First-principles data

- rhombohedral Ba1 F6 Ir1 (R-3m, No. 166): DFT-LDA magnetic moment per atom 0.12 μB per atom
- MgZnHg2S4 (I-42m): PET-OMAD-S (machine-learned potential) volume per atom 22.9 A^3/atom
- hexagonal In1 Mg1 Zn1 (P-62m, No. 189): r2SCAN meta-GGA DOS within ~0.2 eV of E$_{F}$ 0.271 states/eV per atom
- TiTaCr4 (F-43m), -1% biaxial strain in the (110) plane: DFT (PBEsol) (remark: without LO-TO splitting) ω$_{max}$(Γ) 437 1/cm
- tetragonal Ga2 Ge1 Te1 (I-42d, No. 122), +3% biaxial strain parallel to (001): r2SCAN meta-GGA (remark: without LO-TO splitting) ω$_{max}$(Γ) 278 1/cm
- AuO2F6 (P-1), at 2 GPa: CHGNet 0.3.0+D3(BJ) (machine-learned potential) volume per atom 13.1 A^3/atom [observed: AuO2F6 (P-1) at ambient pressure: volume = 13.06 Å³/atom (diffraction)]
- Au3Zn2Al (Cmmm), at 5 GPa: PET-OMat-S (machine-learned potential) volume per atom 15.6 A^3/atom
- triclinic F6 H1 Sn1 Tl1 (P1, No. 1): SevenNet-0 (machine-learned potential) lowest zone-center optical phonon frequency (negative if imaginary) 33.43 1/cm
- cubic Cu1 Pt1 Sc1 Zn1 (F-43m, No. 216): SCAN+rVV10 calculated band-gap energy 0.00 eV
- monoclinic C2 Nb3 Se4 Ta1 (Cm, No. 8): r²SCAN+D3(BJ) DOS within ~0.4 eV of E$_{F}$ 0.222 states/eV per atom, maximum phonon frequency at Γ (simulation cell) 606.7 1/cm, mixing energy relative to Nb$_{2}$CSe$_{2}$ and Ta$_{2}$CSe$_{2}$ in the R-3m structure -2.403 meV per atom
- tetragonal Fe2 Pd1 Pt1 (P4/mmm, No. 123), +2.4% biaxial strain parallel to (001): HSE06 hybrid DFT magnetic moment per atom 1.88 μB per atom
- tetragonal Al2 Ga1 In2 P5 (I-4m2, No. 119): DFT (PBEsol) static dielectric constant ε$_{0}$ 12.3